Na2In2B2P4O16(OH)2 (P21/c): theory against experiment

Volume: calculated: r2SCAN 11.15 Å³/atom | measured: 11.17 Å³/atom (diffraction); 11.12 Å³/atom (diffraction)